Cs2ZrF6 (P-3m1) / PET-MAD-S 1.6 (machine-learned potential) / volume per atom: 19.5 A^3/atom; vs measured: volume = 19.81 Å³/atom (diffraction)
α-La$_2$S$_3$ / MACE-MPA-0 (machine-learned potential) / volume per atom: 25.1 A^3/atom; vs measured: volume = 25.78 Å³/atom (diffraction)